Computed values

Al2CuRu [P4/mmm] was studied in DFT-PBEsol, where its density of states within about 0.2 eV of the Fermi energy equals 0.303 states/eV per atom, its Fermi velocity averaged over the Fermi surface equals 6.471 10⁵ m/s, its polycrystalline shear modulus in the Voigt-Reuss-Hill approximation equals 91.27 GPa, its E_Hill equals 232.6 GPa, its single-crystal elastic constant C11 equals 267.6 GPa and its single-crystal elastic constant C12 equals 127.1 GPa.

Within AM05, Ti2NbCN2 [I4mm] (on the lattice of Hf2NbCN2) is found to have a density of states within about 0.2 eV of the Fermi energy of 0.377 states/eV per atom.

Within vdW-DF2, Cr3Si-type Nb3Sb (remark: doubtful) is found to have a density of states within about 0.2 eV of the Fermi energy of 0.482 states/eV per atom.

HfZrNb2N4 [I-4m2] was studied in DFT-r2SCAN, where its density of states within about 0.2 eV of the Fermi energy equals 0.428 states/eV per atom.

rutile-type iridium dioxide was studied in DFT-PBE, where its density of states within about 0.2 eV of the Fermi energy equals 0.495 states/eV per atom.

indium monotelluride-II (at 4 GPa) was studied in DFT-r2SCAN, where its density of states within about 0.2 eV of the Fermi energy equals 0.429 states/eV per atom, its Fermi velocity averaged over the Fermi surface equals 10.43 10⁵ m/s, its polarization-averaged intraband plasma energy equals 7.078 eV and its directionally averaged resistivity–mean free path product equals 11.55 10⁻¹⁶ Ω m².

GeTi [P6_3/mmc] was studied in WC, where its density of states within about 0.2 eV of the Fermi energy equals 0.300 states/eV per atom.

Within DFT-r2SCAN, 4H-elemental silver (-4.5% biaxial strain in the (0001) plane, other dimensions held) is found to have a density of states within about 0.2 eV of the Fermi energy of 0.250 states/eV per atom, a Fermi velocity averaged over the Fermi surface of 14.80 10⁵ m/s, a polarization-averaged intraband plasma energy of 9.542 eV, an unscreened plasma energy in the basal plane of 9.616 eV, a Drude plasma energy ħω_p along the c axis of 9.392 eV and a directionally averaged resistivity–mean free path product of 8.154 10⁻¹⁶ Ω m². As measured, unstrained Ag (Fm-3m) has a plasma energy of 9.01 eV (Drude fit by eye to infrared optical constants), a plasma energy of 9.1 eV (Drude, interband term separate) and a plasma energy of 9.1 eV (Drude model parameter).

Within DFT (LDA), InTi2 [I4/mmm] (on the lattice of Ti2Cd) is found to have a density of states within about 0.2 eV of the Fermi energy of 1.074 states/eV per atom and a Fermi velocity averaged over the Fermi surface of 2.957 10⁵ m/s.

Within LAK, HfN3Nb2 [I4/mmm] (remark: doubtful) is found to have a density of states within about 0.2 eV of the Fermi energy of 0.390 states/eV per atom.

fcc Ir [Fm-3m] (-1.5% biaxial strain in the (001) plane) was studied in DFT-PBE, where its density of states within about 0.2 eV of the Fermi energy equals 0.868 states/eV per atom, its Fermi velocity averaged over the Fermi surface equals 8.248 10⁵ m/s, its polarization-averaged intraband plasma energy equals 10.97 eV, its unscreened plasma energy in the basal plane equals 10.88 eV, its Drude plasma energy ħω_p along the c axis equals 11.14 eV and its directionally averaged resistivity–mean free path product equals 3.608 10⁻¹⁶ Ω m². When Ir (Fm-3m) is measured, the product of resistivity and mean free path is 3.8 10⁻¹⁶ Ω m² (film, 295 K, by Fuchs' model, Fuchs-Sondheimer fit of resistivity against thickness).

ordered Hf0.25Zr0.75C [P4/mmm] was studied in DFT-r2SCAN, where its density of states within about 0.2 eV of the Fermi energy equals 0.127 states/eV per atom.

WC-type molybdenum phosphide (+0.75% uniaxial strain along [1-100]) was studied in DFT (LDA), where its density of states within about 0.2 eV of the Fermi energy equals 0.392 states/eV per atom, its Fermi velocity averaged over the Fermi surface equals 6.196 10⁵ m/s, its polarization-averaged intraband plasma energy equals 5.542 eV, its directionally averaged resistivity–mean free path product equals 10.93 10⁻¹⁶ Ω m², its E_strain equals 0.759 meV/atom and its uniaxial tensile stress (negative in compression) equals 2.288 GPa.

Ti2CO [R-3m] was studied in DFT-PBEsol, where its density of states within about 0.2 eV of the Fermi energy equals 0.411 states/eV per atom, its Fermi velocity averaged over the Fermi surface equals 4.903 10⁵ m/s, its polycrystalline shear modulus in the Voigt-Reuss-Hill approximation equals 147.0 GPa, its E_Hill equals 366.7 GPa, its single-crystal elastic constant C11 equals 442.9 GPa and its single-crystal elastic constant C12 equals 146.6 GPa.

CN2VZr2 [I4mm] (on the lattice of HfZr2CN2) was studied in DFT-PBEsol, where its density of states within about 0.2 eV of the Fermi energy equals 0.640 states/eV per atom, its spin polarization P close to the Fermi level equals 46.91 % and its maximum site-projected spin moment equals 1.114 μ_B.

Within DFT-PBEsol, AsNbSi [P4/nmm] (+2% biaxial strain in the (001) plane, other dimensions held) is found to have a density of states within about 0.2 eV of the Fermi energy of 0.256 states/eV per atom, a polarization-averaged intraband plasma energy of 1.969 eV, an unscreened plasma energy in the basal plane of 1.983 eV, a Drude plasma energy ħω_p along the c axis of 1.939 eV, a directionally averaged resistivity–mean free path product of 54.97 10⁻¹⁶ Ω m² and a product of resistivity and electron mean free path in the ab plane of 52.87 10⁻¹⁶ Ω m².

Within DFT (LDA), C15 LaPt2 [Fd-3m] is found to have a density of states within about 0.2 eV of the Fermi energy of 0.403 states/eV per atom.

N2TaW [P3m1] was studied in vdW-DF-cx, where its density of states within about 0.2 eV of the Fermi energy equals 0.779 states/eV per atom and its Fermi velocity averaged over the Fermi surface equals 2.630 10⁵ m/s.

Within DFT (LDA), NiAs-type IrSn [P63/mmc] (-0.8% biaxial strain in the (0001) plane) is found to have a density of states within about 0.2 eV of the Fermi energy of 0.378 states/eV per atom and a Fermi velocity averaged over the Fermi surface of 8.189 10⁵ m/s.

L12 YPt3 [Pm-3m] was studied in DFT-PBE, where its density of states within about 0.2 eV of the Fermi energy equals 0.695 states/eV per atom and its Fermi velocity averaged over the Fermi surface equals 3.989 10⁵ m/s.

beta-tin (+1.6% biaxial strain in the (001) plane) was studied in DFT-PBEsol, where its density of states within about 0.2 eV of the Fermi energy equals 0.479 states/eV per atom, its Fermi velocity averaged over the Fermi surface equals 12.96 10⁵ m/s, its polarization-averaged intraband plasma energy equals 9.152 eV, its unscreened plasma energy in the basal plane equals 9.426 eV, its Drude plasma energy ħω_p along the c axis equals 8.577 eV and its directionally averaged resistivity–mean free path product equals 8.192 10⁻¹⁶ Ω m².

BCLiNi [P4/nmm] was studied in DFT-r2SCAN, where its density of states within about 0.2 eV of the Fermi energy equals 0.623 states/eV per atom.

Within LDA (VWN), Cu2Mg [P6/mmm] (on the lattice of LaCu2) is found to have a density of states within about 0.2 eV of the Fermi energy of 0.363 states/eV per atom and a Fermi velocity averaged over the Fermi surface of 9.355 10⁵ m/s.

Within DFT-PBE, MoN4Nb3 [P-6m2] is found to have a density of states within about 0.2 eV of the Fermi energy of 0.276 states/eV per atom.

Within DFT-PBE, cubic zirconium mononitride (-3% biaxial strain in the (001) plane) is found to have a density of states within about 0.2 eV of the Fermi energy of 0.322 states/eV per atom, a Fermi velocity averaged over the Fermi surface of 10.22 10⁵ m/s, a polarization-averaged intraband plasma energy of 9.053 eV, an unscreened plasma energy in the basal plane of 9.216 eV, a Drude plasma energy ħω_p along the c axis of 8.720 eV and a directionally averaged resistivity–mean free path product of 6.463 10⁻¹⁶ Ω m². As measured, ZrN (Fm-3m) has a plasma energy of 8.07 eV (film, 295 K, Drude-Lorentz fit to published optical spectra), a plasma energy of 8.07 eV (at room temperature, by spectroscopic ellipsometry, on an epitaxial film) and a plasma energy of 8.08 eV (film, Drude-Lorentz fit to a published dielectric function).

Within DFT-PBE, C2TiV [P-4m2] (on the lattice of TiSiC2) is found to have a density of states within about 0.2 eV of the Fermi energy of 0.467 states/eV per atom and a Fermi velocity averaged over the Fermi surface of 3.906 10⁵ m/s.

Within rev-vdW-DF2, AlCu [P4/nmm] is found to have a density of states within about 0.2 eV of the Fermi energy of 0.259 states/eV per atom and a Fermi velocity averaged over the Fermi surface of 9.160 10⁵ m/s.

AgPdSn2 [P-3m1] (on the lattice of PdNiSn2) was studied in DFT-r2SCAN, where its density of states within about 0.2 eV of the Fermi energy equals 0.283 states/eV per atom, its Fermi velocity averaged over the Fermi surface equals 11.62 10⁵ m/s, its polarization-averaged intraband plasma energy equals 7.816 eV, its unscreened plasma energy in the basal plane equals 8.326 eV, its Drude plasma energy ħω_p along the c axis equals 6.681 eV and its directionally averaged resistivity–mean free path product equals 10.22 10⁻¹⁶ Ω m².

Sr2PdSe3 [Immm] was studied in DFT-PBEsol, where its density of states within about 0.2 eV of the Fermi energy equals 0.474 states/eV per atom, its polycrystalline shear modulus in the Voigt-Reuss-Hill approximation equals 22.71 GPa, its E_Hill equals 59.17 GPa, its Hill-averaged Poisson ratio equals 0.303, its longitudinal sound velocity v_l (polycrystalline) equals 3.834 km s⁻¹ and its speed of sound (shear waves, polycrystal) equals 2.039 km s⁻¹.

Within DFT-PBE, BGaP3Sb [P3m1] (on the lattice of GaAlBP3) is found to have a density of states within about 0.2 eV of the Fermi energy of 0.499 states/eV per atom.

Within DFT-PBEsol, nickel titanium [P4/nmm] is found to have a density of states within about 0.2 eV of the Fermi energy of 1.188 states/eV per atom, a Fermi velocity averaged over the Fermi surface of 2.274 10⁵ m/s, a polarization-averaged intraband plasma energy of 3.950 eV, an unscreened plasma energy in the basal plane of 4.221 eV, a Drude plasma energy ħω_p along the c axis of 3.342 eV and a directionally averaged resistivity–mean free path product of 9.203 10⁻¹⁶ Ω m².

Within AM05, C2VZr [P-6m2] (on the lattice of VTaC2) is found to have a density of states within about 0.2 eV of the Fermi energy of 0.299 states/eV per atom and a Fermi velocity averaged over the Fermi surface of 4.580 10⁵ m/s.